Simulation summary

* LaPtI in P-3m1: LDA mean electron mass 1.16 m_e
* cubic Ag$_{3}$NbSe$_{4}$ in P$\bar{4}$3m, #215: optB88-vdW mean electron mass 1.20 m_e
* hexagonal HfCoP in P$\bar{6}$2m, #189, on the lattice of NbCoP: r²SCAN (remark: doubtful) resistivity from phonons at 300 K (in the basal plane) 113.3 μΩ cm, resistivity from phonons at 300 K (along c) 123.0 μΩ cm, electron-phonon coupling constant λ 0.369, electrons' mean free path at 300 K 2.590 nm
* W2Cu3Zn in P4/mmm: HSE06 (remark: doubtful: it includes the strain energy of another functional's geometry) energy of formation 0.29 eV/atom
* monoclinic MgSbS$_{2}$Br in C2/m, #12: r²SCAN hole mass (harmonic mean over directions) 2.666 m_e
* rhombohedral CsRbH$_{2}$ in R3m, #160: optB88-vdW elastic constant C13 4.08 GPa, elastic constant C33 31.19 GPa, elastic constant C44 7.31 GPa, Poisson's ratio (Hill average) 0.230, longitudinal speed of sound in a polycrystal 2.680 km/s, transverse speed of sound in a polycrystal 1.587 km/s
* rhombohedral BaSrPtSi in R3m, #160: MACE-MPA-0 (machine-learned potential) (remark: without LO-TO splitting) top optical phonon 231 cm-1
* NiAs-type niobium(II) sulfide: r2SCAN+SOC density of states within about 0.2 eV of the Fermi level 0.629 states/eV per atom
* LuNbO4 in F-43m: r2SCAN+D3(BJ) volume 30.7 Å³/atom
* rhombohedral YCuSe$_{2}$ in R$\bar{3}$m, #166: HSE06 energy of formation -1.39 eV/atom
* cubic Ta$_{3}$S in Pm$\bar{3}$n, #223: GGA-PBEsol calculated band gap 0.00 eV
* hexagonal vanadium monophosphide in P$\bar{6}$m2, #187: r²SCAN volume 13.3 Å³/atom; vs measured: VP (P63/mmc): volume = 13.62 Å³/atom (diffraction)
* monoclinic W$_{2}$MoS$_{3}$Se$_{3}$ in Cm, #8: rVV10 (remark: doubtful) mean electron mass 0.62 m_e
* WTiSiN in Pmm2: optB88-vdW density of states within about 0.2 eV of the Fermi level 0.367 states/eV per atom, mean Fermi velocity 4.044 10⁵ m/s
* trigonal TiZr$_{3}$SSe$_{7}$ in P3m1, #156, +1% biaxial strain in the (0001) plane, other dimensions held: rVV10 (remark: doubtful: the gap is so narrow that the bands may be crossed or inverted) calculated band gap 0.10 eV
* LaScIn2O6 in R-3: HSE06 bulk modulus 130 GPa